## ordered HgS0.5Se0.5 (space group P3m1, #156)
SevenNet-l3i5 (machine-learned potential) results
volume: 29.0 Å³ per atom

## TaNbMo3 (space group Cm), +1% uniaxial strain along [010]
PET-MAD-S 1.6 (machine-learned potential) results
volume: 16.7 Å³ per atom

## ordered ScGa0.5Al0.5O3 (space group P-6m2, #187), -0.75% biaxial strain in the (10-10) plane
MACE-MPA-0 (machine-learned potential) results
volume: 10.9 Å³ per atom

## WC-type TaN, +0.5% biaxial strain in the (0001) plane
SevenNet-0 (machine-learned potential) results
volume: 11.0 Å³ per atom
lab value: unstrained TaN (P-6m2): volume = 10.78 Å³/atom (diffraction)

## ordered Mg0.5Zn0.5O (space group R-3m, #166), +1% biaxial strain in the (0001) plane
revPBE+D3(BJ) results
volume: 9.7 Å³ per atom

## Mo4Se7Te (space group Pm), +3% biaxial strain in the (001) plane
SevenNet-0+D3(BJ) (machine-learned potential) results
volume: 21.5 Å³ per atom

## CaLaAlO4 (space group I4mm, #107)
r²SCAN+rVV10 results
volume: 12.0 Å³ per atom

## ordered SnS0.75SeTe0.25 (space group P3m1, #156)
rev-vdW-DF2 results
volume: 24.8 Å³ per atom

## CdSnO2 (space group Pm, #6)
rev-vdW-DF2 results
volume: 18.0 Å³ per atom

## LaPb2TaO6 (space group R-3, #148), R-3 order with 73% unlike pairs
DFT (PBEsol) results
volume: 15.5 Å³ per atom

## TiMoH (space group Cm, #8), -1.6% biaxial strain in the (100) plane
MACE-MPA-0 (machine-learned potential) results
volume: 11.4 Å³ per atom

## NiIn2SnO6 (space group P-6m2, #187), +3.6% biaxial strain in the (0001) plane
PET-OMat-S (machine-learned potential) results
volume: 13.5 Å³ per atom

## monoclinic Cr3Se4, -1% uniaxial strain along [010]
DFT-LDA results
volume: 18.0 Å³ per atom

## CaPbF4 (space group P4/mmm, #123)
PET-MAD-S 1.6 (machine-learned potential) results
volume: 15.4 Å³ per atom

## Y2Lu5GaN8 (space group P4/mmm, #123)
r2SCAN meta-GGA results
volume: 13.3 Å³ per atom

## ordered Mg0.5Zn0.5S0.625Se0.375 (space group R3m, #160), -1% biaxial strain in the (0001) plane
DFT (PBEsol) results
volume: 21.8 Å³ per atom

## Ni3Ag3Sn2 (space group Pm, #6), +3% biaxial strain in the (001) plane
DFT (PBEsol) results
volume: 15.8 Å³ per atom

## Bi2SSeTe (space group R3m), R3m order with 50% unlike pairs
PBE+D3(BJ) results
volume: 29.0 Å³ per atom

## HfZrNi6 (space group P-6m2), -1% biaxial strain in the (10-10) plane
PET-OMat-S (machine-learned potential) results
volume: 12.8 Å³ per atom

## tetragonal PbTiO3 (space group P4mm)
DFT (PBEsol) results
volume: 12.6 Å³ per atom
lab value: volume = 12.62 Å³/atom (298 K, diffraction)

## Fe9PtSn2 (space group Cmmm, #65), +1.2% uniaxial strain along [100]
MACE-MPA-0 (machine-learned potential) results
volume: 13.7 Å³ per atom

## Ca2SiO4 (space group P21/c)
MACE-MPA-0 (machine-learned potential) results
volume: 14.0 Å³ per atom
lab value: volume = 12.37 Å³/atom (diffraction)

## BiSbO4 (space group Cmmm, #65)
rev-vdW-DF2 results
volume: 14.6 Å³ per atom
lab value: BiSbO4 (C2/c): volume = 12.86 Å³/atom (293 K, diffraction)

## BC2N (space group Pmm2, #25), +3% uniaxial strain along [010]
DFT (PBE) results
volume: 6.1 Å³ per atom